TiO2(B) by rigid-ion Morse (force field) (remark: doubtful: it relaxed to a cell whose proportions differ from the given one's by over 8%) -> average volume per atom 12.3 A^3/atom [measured: TiO2 (P42/mnm): volume = 10.41 Å³/atom (diffraction)]
ordered SrHf0.5Ti0.5O3 [I4/m, no. 87] by DFT (PBE) -> average volume per atom 13.1 A^3/atom